TaNb3P4 (No. 5), -1.5% [100] uniaxial strain / LDA / E_strain 4.338 meV/atom / σ (uniaxial, tension positive) -6.108 GPa
Li4ScNbN4 (No. 10) / r²SCAN / computed energy band gap 1.2 eV
Ag2ZnO2 (P21/c), on the lattice of Na2ZnO2 / GGA-PBE / nearest-neighbor distance averaged over all atoms 2.079 Å / Ag-site bond distance averaged over the first neighbor shell 2.468 Å
W (Im-3m) / GGA-PBE / c44 144.9 GPa / Poisson's ratio from the Hill-averaged bulk and shear moduli 0.290 / polycrystalline longitudinal sound velocity 5.176 km/s / polycrystalline transverse sound velocity 2.815 km/s / Debye temperature from elastic constants 370.2 K [experimental value: C44 160.7 GPa (single crystal, 300 K, adiabatic), Poisson's ratio 0.28 (bulk), longitudinal speed of sound 5.18 km/s (ultrasonic), transverse speed of sound 2910 m/s, Debye temperature 315 K (calorimetric, fit at T near theta/2)]
SbGaPAs (No. 160) / GGA-PBE / heat of formation 0.0 eV atom⁻¹
GeSi2C2Sn (P3m1) / LDA (remark: doubtful: it includes the strain energy of another functional's geometry) / heat of formation 0.4 eV atom⁻¹
Ti2Ag (No. 194) / GGA-PBE / direction-averaged resistivity scaling figure of merit (ρ0λ) 11.64 10⁻¹⁶ Ω m² / product of resistivity and electron mean free path in the ab plane 20.13 10⁻¹⁶ Ω m² / c-axis resistivity scaling figure of merit (ρ0λ) 6.315 10⁻¹⁶ Ω m²
rock-salt BaS (Fm-3m), -2% uniaxial strain along [001] / GGA-PBEsol / mass density 4.473 g/cm3 / nearest-neighbor distance averaged over all atoms 3.108 Å / minimum first-shell distance around S 3.108 Å / longest S bond length in the first coordination shell 3.181 Å / average transverse strain 0.297 % [experimental value: unstrained BaS (cubic, Fm-3m): density 4.3 g/cm³ (293 K)]
ZrTiVN3 (No. 156) / PET-OMat-S (machine-learned potential) / lowest zone-center optical phonon frequency (negative if imaginary) 139.5 cm-1
Sc4AlGaN6 (No. 5) / GGA-PBE / heat of formation -1.4 eV atom⁻¹
AlB3N4 (No. 44), external pressure of 0.5 GPa / GFN1-xTB (tight binding) (remark: doubtful: it relaxed to a cell whose proportions differ from the given one's by over 8%) / directionally averaged hole effective mass (harmonic mean) 1.348 m_e
HgCo2O3 (No. 8) / GGA-PBE / mass density 7.084 g/cm3 / nearest-neighbor distance averaged over all atoms 1.940 Å / a 11.74 Å / cell length b 3.357 Å / unit cell dimension c 8.872 Å / cell angle beta (conventional cell) 100.7 °
BaSrZr2O6 (No. 38), (001) plane strained biaxially by -1% / GGA-PBEsol / a 8.234 Å / cell length b 5.825 Å / unit cell dimension c 5.945 Å / mass density 5.864 g/cm3 / nearest-neighbor distance averaged over all atoms 2.199 Å / minimum first-shell distance around Zr 2.039 Å
Cu2NiSn (Amm2) / PET-OMat-S (machine-learned potential) / V/N 14 A^3/atom [experimental value: Cu2NiSn (Fm-3m): volume 13.26 Å³/atom (diffraction)]
TaV2MoCN3 (P3m1) / MACE-MPA-0 (machine-learned potential) / V/N 10 A^3/atom
1T-Sc2CCl2 (P-3m1) / rVV10 / V/N 18 A^3/atom
MgZn2O3 (No. 36) / LDA+U / computed energy band gap 2.2 eV [experimental value: MgZn2O3 (alloy, P63mc): band gap 3.99 eV (film, optical transmission)]
TiSi2O6 (No. 21), shear strain of +1.5% between the [001] and [100] directions / LDA / E_strain -0.205 meV/atom / σ_shear -0.150 GPa
HfNbN2 (No. 164), with the lattice vectors of HfZrN2 / r²SCAN / computed energy band gap 0.0 eV
TlSe-type TlInS2 / optB88-vdW (remark: without LO-TO splitting) / maximum zone-center phonon frequency (no LO-TO splitting) 318 cm-1
CrMoN2 (P-3m1), P-3m1 order with 62% unlike pairs / GGA-PBE (remark: doubtful: the cells may differ in a second way, such as a distortion that only some of them made, so their differences needn't come from the stated change) / N(E) within ~0.4 eV of EF 0.602 states/eV per atom
ScB2N3 (No. 63) / rev-vdW-DF2 / heat of formation -1.0 eV atom⁻¹
TaHfC2 (No. 12) / GGA-PBE / V/N 12 A^3/atom
Ba2ZrTe4 (No. 139) / PET-OMat-S (machine-learned potential) / V/N 39 A^3/atom